Computed values

[DFT-PBEsol] hexagonal scandium iridium antimonide ScIrSb (#189) (remark: without LO-TO splitting): highest zone-center phonon frequency = 258 cm⁻¹
[DFT-PBEsol] Bi2Te2Se, sheet, +2% biaxial strain in its plane: electron affinity = 4.9 eV
[GFN1-xTB (tight binding)] rhombohedral Ge2Si2C (#160), under biaxial strain of -1% in the (0001) plane: computed band gap = 0.0 eV
[PBE+D3(BJ)] cubic perovskite MgCsF3: volume = 15 Å³ per atom
[DFT-PBE] Mn2Ti Laves phase, under biaxial strain of +2.4% in the (0001) plane: volume = 13 Å³ per atom [expt.: unstrained Mn2Ti (P63/mmc): volume 13.38 Å³/atom (diffraction)]
[RPBE] rock-salt InN, biaxially strained by +2.4% in the (001) plane, cell otherwise fixed (remark: doubtful): density of states within about 0.2 eV of the Fermi level = 0.051 states/eV per atom
[DFT-PBE] SnSi5Ge6 (C2), +1% biaxial strain in the (010) plane: volume = 24 Å³ per atom
[PET-MAD-S 1.6 (machine-learned potential)] beta-TiLi2O3, under biaxial strain of -1% in the (100) plane: energy relative to the unstrained cell = 1.131 meV/atom, mean in-plane stress, positive in tension = -2.147 GPa
[DFT-r2SCAN] calcite LuBO3 (R-3c): hole mass (harmonic mean over directions) = 1.329 m_e
[DFT-r2SCAN] monoclinic manganese cobalt vanadium oxide MnCoV4O12 (#5): net magnetic moment = 0.1 μB per atom
[DFT-PBEsol] cubic CsNaGeCl6 (#216), under biaxial strain of +0.8% in the (110) plane: energy relative to the unstrained cell = 0.005 meV/atom, mean in-plane stress, positive in tension = 0.218 GPa
[DFT-PBEsol] tetragonal rubidium copper titanium nitride RbCuTiN2 (#115), +1.5% uniaxial deformation along [001]: energy relative to the unstrained cell = 1.084 meV/atom
[MACE-MPA-0 (machine-learned potential)] tetragonal tin cadmium oxide SnCdO2 (#99) (remark: doubtful: it includes the strain energy of another functional's geometry): formation energy = -1.1 eV per atom
[DFT-HSE06] SnNBr, nanosheet: computed smallest direct gap = 2.368 eV
[DFT-r2SCAN] tetragonal lead silver oxide PbAg2O2 (#141): formation energy = -0.5 eV per atom
[DFT-PBEsol] orthorhombic ordered In0.8Ga0.2P (#44), -1.5% uniaxial deformation along [001]: lattice constant a = 4.113 Å, lattice constant b = 20.59 Å, lattice constant c = 5.703 Å, density = 4.703 g/cm³, mean distance to the nearest neighbour = 2.466 Å, shortest distance from In to its first shell of neighbours = 2.525 Å
[MEAM (force field)] orthorhombic MnFeCoNi5 intermetallic (#25), under biaxial strain of -0.5% in the (001) plane: volume = 11 Å³ per atom
[DFT (LDA)] tetragonal ordered W0.5Mo0.5Se3 (#123) (remark: doubtful): density of states within about 0.2 eV of the Fermi level = 0.679 states/eV per atom
[DFT-r2SCAN] monoclinic SnHfSi2O8 (#3): volume = 11 Å³ per atom
[SevenNet-0 (machine-learned potential)] trigonal lithium aluminum oxide LiAlO2 (#156): volume = 10 Å³ per atom [expt.: LiAlO2 (P41212): volume 10.43 Å³/atom (345 K, diffraction)]
[RPBE] cubic rubidium tin iodide RbSnI3 (#221): computed smallest direct gap = 0.698 eV
[DFT-r2SCAN] delta-SnAu, -1% uniaxial deformation along [11-20]: lowest optical phonon at the zone centre (negative if imaginary) = 48.99 cm⁻¹
[PET-MAD-S 1.6 (machine-learned potential)] cubic niobium phosphide NbP (#216): energy relative to the I41md structure = 925.3 meV/atom
[PBE+D3(BJ)] WTi2ReS8 (P-6m2), -0.8% biaxial strain in the (0001) plane: strain normal to the (0001) plane = 0.224 %